* MgNi2Sb (space group Fm-3m): r²SCAN N(E) within ~0.2 eV of EF 0.399 states/eV per atom, mean magnitude of the group velocity on the Fermi surface 6.552 10⁵ m/s, shear modulus (VRH average) 47.08 GPa, Hill Young's modulus EH 125.9 GPa, C11 159.6 GPa, C12 113.6 GPa
* monoclinic ordered Mg0.6Zn0.4Te (space group Cm): PBEsol electron effective mass m* 0.14 m_e
* pyrite-type zinc peroxide, +3% uniaxial strain along [110], other dimensions held: DD-PBE0 photon energy at which the absorption coefficient reaches 10 μm⁻¹ 5.205 eV, R(589 nm) 8.434 %, refractive index n (λ = 589 nm) 1.819, extinction coefficient k at 589 nm 0.000, refractive index n (λ = 193 nm) 1.991, extinction coefficient k at 193 nm 0.275
* trigonal Zn2Cd3MgTe6 (space group P3m1): r²SCAN B0 42 GPa
* monoclinic TiSnSSe3 (space group Pm): optB86b-vdW N(E) within ~0.2 eV of EF 0.270 states/eV per atom
* orthorhombic molybdenum diphosphide (space group Cmc2_1), at 6 GPa: LDA N(E) within ~0.2 eV of EF 0.157 states/eV per atom
* Zr3NiO (space group Cmcm), -0.5% uniaxial strain along [100]: r²SCAN theoretical bandgap 0.00 eV
* VPdPt (space group Fmm2): PBEsol cell volume per atom 14.0 Å3/atom
* trigonal Al3Ga2InAs6 (space group P3m1), -1.6% uniaxial strain along [11-20]: DD-r2SCANH theoretical bandgap 1.40 eV
* monoclinic Cu3RuCa2O6 (space group C2/m): PBEsol cell volume per atom 13.6 Å3/atom
* orthorhombic Rb3CsP2I10 (space group Pmm2): HSE06 B0 8 GPa
* triclinic C15H10O2 (space group P-1), at 1.5 GPa: HSE06+D3 cell volume per atom 8.7 Å3/atom [experimental value: C15H10O2 (P-1) at ambient pressure: volume = 9.78 Å³/atom (296 K, diffraction)]
* trigonal Zr2HfSe6 (space group P-31c): LDA theoretical lowest direct bandgap 0.934 eV
* tetragonal silicon dioxide (space group I4_1/amd): r²SCAN formation enthalpy -2.85 eV atom⁻¹ [experimental value: SiO2 (low quartz (α-quartz), P3121): formation enthalpy = -910.9 kJ/mol (298 K)]
* cubic HfSi5N8 (space group F-43m): GFN1-xTB (tight binding) (remark: doubtful) electron effective mass m* 5.00 m_e
* monoclinic Ir4Co4RhAl3 (space group P2/m): PET-OMat-S (machine-learned potential) B0 193 GPa
* triclinic In3TeSeS2 (space group P-1), P-1 order with 60% unlike pairs: PBEsol formation enthalpy -0.45 eV atom⁻¹
* Ta5AgIn4 (space group P4/mmm), at 4 GPa: r²SCAN refractive index n (λ = 193 nm) 1.907, extinction coefficient k at 193 nm 2.567
* tetragonal IrFe5 (space group P4/mmm): OFR2 N(E) within ~0.2 eV of EF 0.950 states/eV per atom, spin polarisation near the Fermi level 18.97 %, largest local magnetic moment (spin contribution) 2.657 μB
* tetragonal AgCoTi4 (space group P4/mmm): MACE-MPA-0 (machine-learned potential) shear modulus (VRH average) 52.65 GPa, Hill Young's modulus EH 140.6 GPa, C11 230.4 GPa, C12 88.17 GPa, C13 113.7 GPa, C33 190.1 GPa
* rhombohedral Bi2ScS4 (space group R-3m): rVV10 cell volume per atom 24.4 Å3/atom
* L12 Ni3Pt (space group Pm-3m): LDA cell volume per atom 11.3 Å3/atom
* tetragonal AgHBr2 (space group I4/mcm): WC (remark: doubtful) mh* (harmonic average over directions) 1.341 m_e
* monoclinic AgKO2 (space group C2/m): r²SCAN formation enthalpy -0.81 eV atom⁻¹
* trigonal LiGeBiSe3 (space group P3m1), P3m1 order with 50% unlike pairs: r²SCAN theoretical bandgap 1.36 eV
* rhombohedral Al9PdAg5 (space group R3), +3.6% biaxial strain in the (10-10) plane, other dimensions held: r2SCAN+D3(BJ)-ATM N(E) within ~0.4 eV of EF 0.293 states/eV per atom
* tetragonal GaHg2NaS4 (space group I-42m), +1.5% biaxial strain in the (001) plane: r²SCAN theoretical lowest direct bandgap 1.035 eV
* ZrMnPd6 (space group P4/mmm): PBEsol (remark: without LO-TO splitting) highest phonon wavenumber at q = 0 (without LO–TO splitting) 213 1/cm
* rhombohedral Cd3PbS2Se2 (space group R3m): BLYP (remark: doubtful: it includes the strain energy of another functional's geometry) formation enthalpy -0.59 eV atom⁻¹
* Sc4Sb2PSe (space group P4/mmm): PET-OMat-S (machine-learned potential) (remark: without LO-TO splitting) highest phonon wavenumber at q = 0 (without LO–TO splitting) 264 1/cm
* ScCoCuSn (space group F-43m): PBEsol lowest optical-branch frequency at the BZ center (negative for an imaginary mode) 106.7 1/cm
* C18H10Cl2P2O4 (space group P21/c): PBEsol+D3(BJ) N(E) within ~0.4 eV of EF 0.077 states/eV per atom